DFT results

| formula | space group | system | method | remark | result | measured |
|---|---|---|---|---|---|---|
| ZrNbSi2 | Pmmm, #47 | - | PET-OMAD-S (machine-learned potential) | - | Hill-averaged shear modulus G_H 51.79 GPa; Young's modulus E in the Hill approximation 139.3 GPa; Poisson's ratio from the Hill-averaged bulk and shear moduli 0.345; isotropic aggregate V_P 6.004 km/s; polycrystalline transverse sound velocity 2.923 km/s; θ_D from elastic constants 384.4 K | - |
| MnNBr | P-6m2 | at 3 GPa | rVV10 | not the ground state | ΔV/V_0 -6.850 % | - |
| metacinnabar (HgS) | - | - | DFT (r2SCAN) | - | average volume per atom 26.2 Å3/atom | volume 25.05 Å³/atom (diffraction) |
| Cd2Zn2S3Se | P3m1, #156 | - | PET-OMAD-S (machine-learned potential) | - | heat of formation -0.67 eV/atom | - |
| ordered Ge0.3125Si0.6875 | Pm, #6 | - | DFT (r2SCAN) | - | calculated E_g^dir 0.553 eV | - |
| Ge5Si7 | P3m1, #156 | - | HSE06@PBE | - | calculated band gap E_g 0.79 eV | - |
| TiTaAl6 | P4/mmm, #123 | biaxial ε_∥ = -1%, (001) plane | DFT (PBE) | - | density of electronic states g(E) within roughly 0.2 eV on either side of the Fermi level 0.265 states/eV per atom; E_strained − E_unstrained 3.175 meV/atom; ⟨σ_∥⟩ (tension positive) -3.130 GPa | - |
| Li2ZnAl | Fm-3m, #225 | - | DFT (PBEsol) | - | heat of formation -0.11 eV/atom | - |
| YPbPS | P4/mmm, #123 | biaxial ε_∥ = +2.4%, (001) plane | AM05 | - | density of electronic states g(E) within roughly 0.2 eV on either side of the Fermi level 0.084 states/eV per atom | - |
| CdZn3Se2Te2 | Pm | +1.2% biaxial strain in the (001) plane | DFT (r2SCAN) | - | length of lattice vector a 6.035 Å; lattice constant b 4.278 Å; unit-cell parameter c 8.480 Å; crystallographic density D_x 5.474 g/cm3; mean NN distance 2.543 Å; shortest Te–X distance (X in the first shell) 2.641 Å | - |
| ordered In0.5Ga0.5Se | P-6m2, #187 | - | PBE+D3(BJ) | - | Hill-averaged shear modulus G_H 16.37 GPa; Young's modulus E in the Hill approximation 41.36 GPa; single-crystal elastic constant C11 75.55 GPa; single-crystal elastic constant C12 22.64 GPa; single-crystal elastic constant C13 11.31 GPa | - |
| Cu2In2SSe3 | C2, #5 | biaxial ε_∥ = +4.5%, (100) plane | DFT (LDA) | - | E_strained − E_unstrained 17.85 meV/atom; ⟨σ_∥⟩ (tension positive) 2.786 GPa | - |
| beta′-AuZn | - | - | SevenNet-0 (machine-learned potential) | - | average volume per atom 16.4 Å3/atom | volume 15.48 Å³/atom (diffraction) |
| InTe | - | sheet, on the lattice of InSe | DFT (PBE) | - | CBM effective mass 0.34 m_e | - |
| KNaBi2O6 | R3, #146 | - | PBE0 | - | calculated band gap E_g 3.01 eV | - |
| thortveitite-type In2Si2O7 | - | biaxial ε_∥ = +2.25%, (100) plane | DFT (PBE) | - | average volume per atom 12.7 Å3/atom | unstrained In2Si2O7 (C2/m): volume 11.89 Å³/atom (300 K, diffraction) |
| α-WO3 | P4/nmm, #129 | - | DFT (PBE) | - | length of lattice vector a 5.366 Å; unit-cell parameter c 3.984 Å; crystallographic density D_x 6.712 g/cm3; mean NN distance 1.841 Å; minimum distance from W to any other atom 1.769 Å | a = 5.25, c = 3.915 Å (tetragonal, above 700 °C); WO3 (P21/c): density 7.16 g/cm³ |
| In | Cmce, #64 | - | DFT (LDA) | - | average volume per atom 27.4 Å3/atom | In (I4/mmm): volume 26.14 Å³/atom (diffraction) |
| CoNiGeSi | P21 | -3% biaxial strain in the (010) plane | DFT (PBEsol) | - | average volume per atom 11.3 Å3/atom | - |
| ScInO3 | R32 | +3% biaxial strain in the (0001) plane, other dimensions held | DFT (PBEsol) | - | CBM effective mass 0.33 m_e | - |
| Cd4Se3Te | P3m1 | +1.5% uniaxial strain along [0001] | PET-OMat-S+D3(BJ) (machine-learned potential) | - | wavenumber of the lowest-lying optical phonon at the Brillouin zone centre (negative if imaginary) 22.57 cm⁻¹ | - |
| Al2NP | P-6m2, #187 | - | r2SCAN+D4 | - | CBM effective mass 0.16 m_e | - |
| PbSi9 | I-4 | +3.6% shear strain between [110] and [001] | GLLB-SC | - | CBM effective mass 0.33 m_e | - |
| β-Sn3N4 | - | - | revPBE | - | wavenumber of the lowest-lying optical phonon at the Brillouin zone centre (negative if imaginary) -82.27 cm⁻¹ | - |